DFT results

- B2GaNP4Sc2 (Imm2, No. 44): r2SCAN meta-GGA density of states N(E) averaged over approximately E_F ± 0.2 eV 0.131 states/eV per atom
- GeSbTa6 (Pm-3, No. 200): optB88-vdW density of states N(E) averaged over approximately E_F ± 0.2 eV 0.926 states/eV per atom
- CHfSiTi (Pm, No. 6), ε_biax = +1% in the (100) plane: r2SCAN meta-GGA density of states N(E) averaged over approximately E_F ± 0.2 eV 0.363 states/eV per atom, strain energy per atom 2.904 meV atom⁻¹, average in-plane normal stress (+ tensile, − compressive) 3.246 GPa
- Hf3Pd2Al3 (P-62m), -3% uniaxial strain along [1-100]: DFT (PBEsol) density of states N(E) averaged over approximately E_F ± 0.2 eV 0.564 states/eV per atom, strain energy per atom 4.722 meV atom⁻¹, axial stress under uniaxial loading (tensile positive) -2.833 GPa
- Ti2Mo3 (R-3m): HSE03 density of states N(E) averaged over approximately E_F ± 0.2 eV 0.841 states/eV per atom
- Mo3W4 (I4/mmm, No. 139): DFT (PBEsol) (remark: doubtful) density of states N(E) averaged over approximately E_F ± 0.2 eV 0.487 states/eV per atom
- GeMgMn (P4/nmm, No. 129): WC density of states N(E) averaged over approximately E_F ± 0.2 eV 0.540 states/eV per atom, degree of spin polarisation around E_F -24.98 %, largest atomic spin magnetic moment 2.155 μB [expt.: ordered moment 3.3 μB (for Mn, give or take 0.1, if the moments lie in the basal plane, at 2 K, by neutron diffraction)]
- FeMn3Ti4 (P4/mmm, No. 123), ε_biax = +3% in the (100) plane: r2SCAN-L density of states N(E) averaged over approximately E_F ± 0.2 eV 1.053 states/eV per atom
- TiWS3Se (R3m): HSE06+D3(BJ) density of states N(E) averaged over approximately E_F ± 0.2 eV 0.194 states/eV per atom
- C3Si2Ta (P3m1, No. 156): r2SCAN+rVV10 density of states N(E) averaged over approximately E_F ± 0.2 eV 0.430 states/eV per atom
- MoO2PSr (P4/mmm, No. 123), at 4 GPa: DFT (PBEsol) density of states N(E) averaged over approximately E_F ± 0.2 eV 0.308 states/eV per atom
- MgPt2Sc3 (P4/mmm, No. 123): HSE12s density of states N(E) averaged over approximately E_F ± 0.2 eV 0.426 states/eV per atom
- CrGeMnV (F-43m, No. 216): WC (remark: doubtful) density of states N(E) averaged over approximately E_F ± 0.2 eV 0.838 states/eV per atom, mean Fermi velocity ⟨v_F⟩ 2.017 10⁵ m/s, m_L (most magnetic element) 0.013 μB
- GeHg3S2Se2 (Cmmm, No. 65), in the Pb3GeS2Se2 lattice: DFT (PBEsol) density of states N(E) averaged over approximately E_F ± 0.2 eV 0.389 states/eV per atom
- ordered InP0.5Sb0.5 (P-4m2, No. 115), at 1.5 GPa: optB88-vdW (remark: doubtful) density of states N(E) averaged over approximately E_F ± 0.2 eV 0.395 states/eV per atom
- GaGeTa2 (P63/mmc, No. 194): DFT (PBEsol) density of states N(E) averaged over approximately E_F ± 0.2 eV 0.519 states/eV per atom
- Co3TiW (Cc, No. 9): HSE06 hybrid DFT density of states N(E) averaged over approximately E_F ± 0.2 eV 0.549 states/eV per atom
- Rb2Cu6SnGe (R3m): DFT-LDA density of states N(E) averaged over approximately E_F ± 0.2 eV 0.277 states/eV per atom
- Bi2GeHg (I-42d, No. 122), +1.6% uniaxial deformation along [110], cell otherwise fixed: r2SCAN meta-GGA density of states N(E) averaged over approximately E_F ± 0.2 eV 0.156 states/eV per atom, strain energy per atom 1.498 meV atom⁻¹, axial stress under uniaxial loading (tensile positive) 0.966 GPa
- AlCu5NiRu (Pmm2, No. 25), at 2 GPa: r2SCAN meta-GGA density of states N(E) averaged over approximately E_F ± 0.2 eV 0.719 states/eV per atom
- Cr7Ge (Pm-3, No. 200): mBEEF density of states N(E) averaged over approximately E_F ± 0.2 eV 0.763 states/eV per atom
- Pt2Si2Sn (P63/mmc, No. 194): DFT (PBEsol) density of states N(E) averaged over approximately E_F ± 0.2 eV 0.297 states/eV per atom
- Al2Ga3N4P (R3m, No. 160): vdW-DF2 density of states N(E) averaged over approximately E_F ± 0.2 eV 0.057 states/eV per atom
- PdPt5Ti4 (P4/mmm, No. 123): DFT-LDA density of states N(E) averaged over approximately E_F ± 0.2 eV 1.107 states/eV per atom
- AgGa2InSc4 (R-3m, No. 166), at 12 GPa: r2SCAN meta-GGA density of states N(E) averaged over approximately E_F ± 0.2 eV 0.725 states/eV per atom
- Sc5SiTe4 (I4/m), +4.5% biaxial strain in the (001) plane: WC density of states N(E) averaged over approximately E_F ± 0.2 eV 0.642 states/eV per atom
- AgHfIr (Cmcm, No. 63), in the HfIrCu lattice: DFT (PBEsol) density of states N(E) averaged over approximately E_F ± 0.2 eV 0.403 states/eV per atom, G_VRH 85.28 GPa, Hill Young's modulus E_H 231.7 GPa, Poisson's ratio (Voigt–Reuss–Hill average) 0.359, longitudinal wave velocity of the polycrystalline aggregate 4.804 km s⁻¹, S-wave velocity of the polycrystalline material 2.255 km s⁻¹
- Ag2Au4Cd3 (C2/m, No. 12): DFT (PBEsol) (remark: doubtful) density of states N(E) averaged over approximately E_F ± 0.2 eV 0.278 states/eV per atom
- Hf3PtSb2Zr3 (P-62m, No. 189), ε_biax = +2% in the (0001) plane: DFT (PBEsol) density of states N(E) averaged over approximately E_F ± 0.2 eV 0.532 states/eV per atom, average in-plane normal stress (+ tensile, − compressive) 4.596 GPa
- Cu5Rh (R32, No. 155): OFR2 density of states N(E) averaged over approximately E_F ± 0.2 eV 0.461 states/eV per atom
- RuNi3Al4 (P4/mmm): r2SCAN+rVV10 density of states N(E) averaged over approximately E_F ± 0.2 eV 0.353 states/eV per atom
- Al4CoNi2W (P4/mmm, No. 123): DFT-LDA density of states N(E) averaged over approximately E_F ± 0.2 eV 0.650 states/eV per atom, degree of spin polarisation around E_F -19.99 %, largest atomic spin magnetic moment 0.558 μB